La4Cu6MnS10 (P-1) by HSEsol → spin contribution to the Mn magnetic moment 4.39 μB
monoclinic Sm₂Mn₃Sb₄S₁₂ (C2/m), on the r2SCAN structure by r2SCAN with its own U and V (remark: 4f moments left out) → spin contribution to the Mn magnetic moment 4.45 μB
rhombohedral MnPSe₃ (R3̄) by RPBE (remark: it relaxed far from the starting structure) → spin contribution to the Mn magnetic moment 4.31 μB; vs measured: ordered moment 4.666 μB (layered rhombohedral, powder, for Mn, 15 K, neutron magnetic PDF)
Mn3B4 (Immm) by rVV10 → spin contribution to the Mn magnetic moment 1.58 μB; vs measured: ordered moment 0.44 μB (orthorhombic, for Mn, 4.2 K, Mn II site)
tephroite (Mn₂SiO₄) by BEEF-vdW → spin contribution to the Mn magnetic moment 4.18 μB; vs measured: ordered moment 4.33 μB (tephroite, single crystal, for Mn, 20 K, M2 site, antiferromagnetic component, in applied magnetic field, polarized neutron diffraction)
alpha-MnMoO₄ (C2/m) by revPBE → spin contribution to the Mn magnetic moment 4.06 μB
perovskite RbMnF₃ (Pm3̄m) by RPBE → spin contribution to the Mn magnetic moment 4.25 μB
hexagonal BaMnO₃ (P6₃mc), on the r2SCAN+U structure by PBEsol with its own U and V → spin contribution to the Mn magnetic moment 2.68 μB; vs measured: BaMnO3 (hexagonal, P63/mmc): ordered moment 3 μB (for Mn, 1.8 K)
Be3Mn4Si3O12S (P-43n) by r2SCAN+rVV10 → spin contribution to the Mn magnetic moment 4.02 μB
iseite (Mn₂Mo₃O₈) by PBE+D3 (remark: D3 may have made this false) → spin contribution to the Mn magnetic moment 3.87 μB, spin contribution to the Mo magnetic moment 0.01 μB; vs measured: ordered moment 4.3 μB (for Mn, 4.2 K, neutron powder diffraction)
AlB2-type MnB₂ by rev-vdW-DF2 → spin contribution to the Mn magnetic moment 2.18 μB; vs measured: ordered moment 2.6 μB (for Mn, 77 K)
tetragonal Mn2Sb (P4/nmm) by LAK → spin contribution to the Mn magnetic moment 4.37 μB; vs measured: ordered moment 2.1 μB (for Mn, site I, neutron diffraction)
cubic MnGa₄ (Im3̄m) by RPBE → spin contribution to the Mn magnetic moment 1.36 μB; vs measured: ordered moment 0.8 μB (cubic PtHg4 type, for Mn, 1.5 K, neutron powder diffraction)
C1b MnPtSn by SCAN → spin contribution to the Mn magnetic moment 4.09 μB; vs measured: ordered moment 3.52 μB (cubic half-Heusler, for Mn, 2 K, powder neutron diffraction)
tetragonal Mn₁₅Si₂₆ (I4̄2d) by revPBE → spin contribution to the Mn magnetic moment 0.15 μB
BaMn2P2 (I4/mmm) by DFT (r2SCAN) → spin contribution to the Mn magnetic moment 3.71 μB; vs measured: ordered moment 4.2 μB (for Mn, give or take 0.1, at a low temperature)
Bi2MnTe4 (R-3m) by revPBE (remark: it relaxed far from the starting structure) → spin contribution to the Mn magnetic moment 4.33 μB; vs measured: ordered moment 4.04 μB (for Mn, 10 K, neutron powder diffraction)
rutile MnF2 (P42/mnm) by AM05 → spin contribution to the Mn magnetic moment 4.14 μB; vs measured: ordered moment 5 μB (rutile, for Mn)
hexagonal CsMnBr₃ (P6₃/mmc) by hybrid DFT (HSE06) → spin contribution to the Mn magnetic moment 4.55 μB; vs measured: ordered moment 3.5 μB (CsNiCl3 type, for Mn, 4.5 K)
trigonal Mn₂ZnAs₂ (P3̄m1) by RPBE → spin contribution to the Mn magnetic moment 3.39 μB
orthorhombic LiMnPO₄ (Pnma) by revPBE → spin contribution to the Mn magnetic moment 4.19 μB; vs measured: ordered moment 5.2 μB (olivine, for Mn, neutron diffraction)
monoclinic MnSiO₃ (P2₁/c) by DFT (PBEsol) → spin contribution to the Mn magnetic moment 4.01 μB
cubic elpasolite Cs₂KMnF₆ by revPBE → spin contribution to the Mn magnetic moment 3.21 μB
tetragonal Mn₃O₄ (I4₁/amd) by HSEsol → spin contribution to the Mn magnetic moment 4.00 μB; vs measured: ordered moment 3.64 μB (hausmannite, for Mn, 4.7 K, octahedral B site)